Calculations on gray tin (tin) with GGA-PBEsol yield a Poisson's ratio (Hill average) of 0.275, a Vickers hardness (empirical estimate) of 3.398 GPa, a longitudinal speed of sound in a polycrystal of 3.574 km/s, a transverse speed of sound in a polycrystal of 1.990 km/s and an elastic Debye temperature of 202.3 K. Experiment gives it a Debye temperature of 210 K (gray). Experiment gives Sn (I41/amd) a Poisson's ratio of 0.33 (293 K, annealed), a Knoop hardness of 7.1 kgf/mm², or 0.0696 GPa (100 g load, mechanically polished), a longitudinal speed of sound of 3.3 km/s (293 K) and a transverse speed of sound of 1670 m/s (298 K, rolled).

With GGA-PBE, we obtain for tausonite (STO) a Poisson's ratio (Hill average) of 0.235, a longitudinal speed of sound in a polycrystal of 7.929 km/s, a transverse speed of sound in a polycrystal of 4.670 km/s and an elastic Debye temperature of 668.9 K. Experimentally, SrTiO3 (Pm-3m) has a Poisson's ratio of 0.23, a longitudinal speed of sound of 8.03 km/s (perovskite structure, polycrystal), a transverse speed of sound of 4.78 km/s (perovskite structure, polycrystal) and a Debye temperature of 515 K (from heat capacity below 9 K, on a single crystal).

Calculations on cubic barium chloride with GGA-PBEsol yield a Poisson's ratio (Hill average) of 0.327, a longitudinal speed of sound in a polycrystal of 3.736 km/s, a transverse speed of sound in a polycrystal of 1.893 km/s and an elastic Debye temperature of 200.2 K.

With GGA-PBEsol, we obtain for cesium hexachlororhenate in Fm-3m, #225 a Poisson's ratio (Hill average) of 0.265, a longitudinal speed of sound in a polycrystal of 2.220 km/s, a transverse speed of sound in a polycrystal of 1.256 km/s and an elastic Debye temperature of 134.4 K.

Calculations on titanium orthosilicate in F-43m, #216 with DFT-LDA yield a Poisson's ratio (Hill average) of 0.402, a longitudinal speed of sound in a polycrystal of 9.049 km/s, a transverse speed of sound in a polycrystal of 3.663 km/s and an elastic Debye temperature of 452.6 K.

With DFT-LDA, we obtain for diamond-cubic Ge in Fd-3m a Poisson's ratio (Hill average) of 0.198, a Vickers hardness (empirical estimate) of 8.311 GPa, a longitudinal speed of sound in a polycrystal of 5.145 km/s, a transverse speed of sound in a polycrystal of 3.158 km/s and an elastic Debye temperature of 371.2 K. In the lab, it shows a Poisson's ratio of 0.207 (isotropic average of measured elastic constants), a microindentation hardness of 800 kgf/mm² (single crystal), a longitudinal speed of sound of 5.41 km/s, a transverse speed of sound of 3.26 km/s and a Debye temperature of 370 K (diamond, 0 K).

Calculations on silicon with GGA-PBE yield a Poisson's ratio (Hill average) of 0.214, a Vickers hardness (empirical estimate) of 9.450 GPa, a longitudinal speed of sound in a polycrystal of 8.684 km/s, a transverse speed of sound in a polycrystal of 5.239 km/s and an elastic Debye temperature of 630.6 K. When it is measured, the Poisson's ratio is 0.23 (substrate, approximate), the Knoop hardness is 1150 kgf/mm², or 11.28 GPa (diamond, 300 K), the longitudinal speed of sound is 8433 m/s (diamond structure), the transverse speed of sound is 5.34 km/s and the Debye temperature is 645 K (single crystal, 280 K).

With GGA-PBEsol, we obtain for aluminum antimonide (on the lattice of GaSb) a Poisson's ratio (Hill average) of 0.283, a longitudinal speed of sound in a polycrystal of 4.777 km/s, a transverse speed of sound in a polycrystal of 2.628 km/s and an elastic Debye temperature of 283.4 K. As measured, unstrained AlSb (F-43m) has a longitudinal speed of sound of 4.91 km/s and a transverse speed of sound of 2.84 km/s. As measured, unstrained AlSb (zincblende, F-43m) has a Poisson's ratio of 0.33 and a Debye temperature of 292 K (300 K).

Calculations on Ca3NbO4 (calcium niobium oxide) in Pm-3m, #221 with GGA-PBEsol yield a Poisson's ratio (Hill average) of 0.249, a longitudinal speed of sound in a polycrystal of 7.596 km/s, a transverse speed of sound in a polycrystal of 4.391 km/s and an elastic Debye temperature of 627.4 K.

Calculations on L12 ScPt3 with r2SCAN meta-GGA yield a Poisson's ratio (Hill average) of 0.301, a longitudinal speed of sound in a polycrystal of 4.621 km/s, a transverse speed of sound in a polycrystal of 2.465 km/s and an elastic Debye temperature of 326.7 K.

Calculations on rubidium aluminate in Fd-3m, #227 with WC yield a Poisson's ratio (Hill average) of 0.312, a longitudinal speed of sound in a polycrystal of 6.375 km/s, a transverse speed of sound in a polycrystal of 3.329 km/s and an elastic Debye temperature of 437.0 K.

Calculations on rock salt barium selenide with GGA-PBEsol yield a Poisson's ratio (Hill average) of 0.262, a longitudinal speed of sound in a polycrystal of 3.720 km/s, a transverse speed of sound in a polycrystal of 2.112 km/s and an elastic Debye temperature of 213.4 K.

Calculations on C15 ScIr2 in Fd-3m with GGA-PBEsol yield a Poisson's ratio (Hill average) of 0.298, a longitudinal speed of sound in a polycrystal of 5.163 km/s, a transverse speed of sound in a polycrystal of 2.767 km/s and an elastic Debye temperature of 362.3 K.

With GGA-PBE, we obtain for TiOsTe in F-43m a Poisson's ratio (Hill average) of 0.332, a longitudinal speed of sound in a polycrystal of 4.820 km/s, a transverse speed of sound in a polycrystal of 2.418 km/s and an elastic Debye temperature of 299.6 K.

With GGA-PBEsol, we obtain for Rb2WI6 (rubidium tungsten iodide) in Fm-3m, #225 a Poisson's ratio (Hill average) of 0.301, a longitudinal speed of sound in a polycrystal of 2.059 km/s, a transverse speed of sound in a polycrystal of 1.099 km/s and an elastic Debye temperature of 107.5 K.

Calculations on zinc blende lithium chloride with GGA-PBEsol (remark: doubtful) yield a Poisson's ratio (Hill average) of 0.359. In the lab, LiCl (rock salt, Fm-3m) shows a Poisson's ratio of 0.217 (300 K, Hill average of single-crystal constants, ultrasonic pulse).

With BLYP, we obtain for yttrium hexaboride in Pm-3m, #221 a Poisson's ratio (Hill average) of 0.297, a longitudinal speed of sound in a polycrystal of 8.583 km/s, a transverse speed of sound in a polycrystal of 4.611 km/s and an elastic Debye temperature of 711.5 K. Experimentally, YB6 (Pm-3m) has a Debye temperature of 922 K.

Calculations on BZO in Pm-3m, #221 (on the lattice of BaMoO3) with GGA-PBE yield a Poisson's ratio (Hill average) of 0.284, a longitudinal speed of sound in a polycrystal of 7.758 km/s, a transverse speed of sound in a polycrystal of 4.260 km/s and an elastic Debye temperature of 593.7 K. As measured, unstrained BaZrO3 (Pm-3m) has a Poisson's ratio of 0.237 (polycrystal, 96% dense, 298 K) and a Debye temperature of 544 K (from elastic constants, ultrasonic pulse echo).

Calculations on vacancy-ordered double perovskite cesium tin(IV) chloride with r2SCAN meta-GGA yield a Poisson's ratio (Hill average) of 0.266, a longitudinal speed of sound in a polycrystal of 2.433 km/s, a transverse speed of sound in a polycrystal of 1.373 km/s and an elastic Debye temperature of 143.2 K.

With optB86b-vdW, we obtain for B1 aluminum nitride a Poisson's ratio (Hill average) of 0.168, a longitudinal speed of sound in a polycrystal of 11.69 km/s, a transverse speed of sound in a polycrystal of 7.389 km/s and an elastic Debye temperature of 1193 K. As measured, AlN (P63mc) has a Poisson's ratio of 0.25 (ceramic, 298 K), a longitudinal speed of sound of 10570 m/s, a transverse speed of sound of 6.27 km/s (typical polycrystalline ceramic, density 3.23 g/cm3) and a Debye temperature of 1150 K (298 K).

Calculations on ScN in Fm-3m (on the lattice of TiN) with revPBE yield a Poisson's ratio (Hill average) of 0.252, a longitudinal speed of sound in a polycrystal of 11.67 km/s, a transverse speed of sound in a polycrystal of 6.726 km/s and an elastic Debye temperature of 1041 K. Experimentally, unstrained ScN (Fm-3m) has a Debye temperature of 721 K.

Calculations on cubic zirconium oxysulfide with GGA-PBEsol yield a Poisson's ratio (Hill average) of 0.332, a longitudinal speed of sound in a polycrystal of 6.550 km/s, a transverse speed of sound in a polycrystal of 3.288 km/s and an elastic Debye temperature of 442.6 K.

With GGA-PBEsol, we obtain for La3InB in Pm-3m a Poisson's ratio (Hill average) of 0.271, a longitudinal speed of sound in a polycrystal of 3.717 km/s, a transverse speed of sound in a polycrystal of 2.083 km/s and an elastic Debye temperature of 224.2 K.

Calculations on zinc blende cuprous chloride with GFN1-xTB (tight binding) yield a Poisson's ratio (Hill average) of 0.401, a longitudinal speed of sound in a polycrystal of 4.410 km/s, a transverse speed of sound in a polycrystal of 1.790 km/s and an elastic Debye temperature of 219.1 K. In experiments on it, the Poisson's ratio is 0.396 (zincblende, Hill average from single-crystal stiffnesses, ultrasonic pulse), the longitudinal speed of sound is 3.512 km/s (zincblende, Hill average from single-crystal stiffnesses, ultrasonic pulse), the transverse speed of sound is 1.456 km/s (zincblende, Hill average from single-crystal stiffnesses, ultrasonic pulse) and the Debye temperature is 179 K.